Computed values

PBE predicts that Sc4InAl3N8 [C2/m] has a static dielectric constant of 55.6.

PBE predicts that NbP [I41md] (uniaxial strain ∥ [001]: +3%) (remark: without LO-TO splitting) has a highest zone-center phonon of 373 cm-1. In experiments on unstrained NbP (non-centrosymmetric body-centred tetragonal (NbAs type), I41md), the highest zone-centre phonon is 389.2 cm⁻¹ (single crystal, 300 K, polarized micro-Raman).

LDA gives Ge3Sn [P3m1] (biaxially strained by -0.8% in the (0001) plane) a density of states within about 0.2 eV of the Fermi level of 0.067 states/eV per atom, an energy relative to the unstrained cell of 1.549 meV/atom and a mean in-plane stress, positive in tension of -1.240 GPa.

r2SCAN gives Cr2F7Na [C2/c] a largest spin moment on one atom of 2.840 μB.

LDA predicts that a sheet of VTe2 (remark: doubtful) has a density of states within about 0.2 eV of the Fermi level of 0.750 states/eV per atom and a spin polarisation near the Fermi level of -20.35 %.

r2SCAN gives orthorhombic BaO3Pb (uniaxial strain ∥ [100]: -1.5%) a lattice constant a of 5.962 Å, a lattice constant b of 8.573 Å, a lattice constant c of 6.156 Å, a density of 8.286 g/cm³, a mean distance to the nearest neighbour of 2.275 Å and a shortest distance from O to its first shell of neighbours of 2.167 Å. Measurements on BaO3Pb (orthorhombic distorted perovskite, Imma) find a = 6.02, b = 6.063, c = 8.501 Å (ceramic, 300 K, Ibmm setting, X-ray powder diffraction, on the paper's own axes). Measurements on unstrained BaO3Pb (perovskite, Pm-3m) find a density of 8.3 g/cm³.

HSE06@PBE gives AsNa6PS4Se4 [P1] (under biaxial strain of +1% in the (001) plane, other dimensions fixed) a calculated band gap of 2.01 eV.

PBE predicts that F4GaK [I-4m2] has a hole mass (harmonic mean over directions) of 4.296 m_e, a shear modulus (Hill average) of 7.45 GPa, a Young's modulus (Hill average) of 19.65 GPa, an elastic constant C11 of 36.10 GPa and an elastic constant C12 of 18.88 GPa.

MACE-MPA-0 (machine-learned potential) predicts that Cd6S5Se [P3m1] (-0.8% biaxial strain in the (10-10) plane) has a volume of 26.7 Å³/atom.

PBE+D3(BJ) gives WMo2ReS8 [P3m1] a lattice constant a of 3.148 Å, a lattice constant c of 24.02 Å, a density of 6.591 g/cm³, a mean distance to the nearest neighbour of 2.400 Å, a shortest distance from Re to its first shell of neighbours of 2.392 Å and a longest distance from Re to its first shell of neighbours of 2.396 Å.

PBE gives WCrO6 [Pmma] a volume of 14.6 Å³/atom.

GFN1-xTB (tight binding) predicts that zincblende AlP has a bulk modulus of 70 GPa. As measured, it has a bulk modulus of 95 GPa.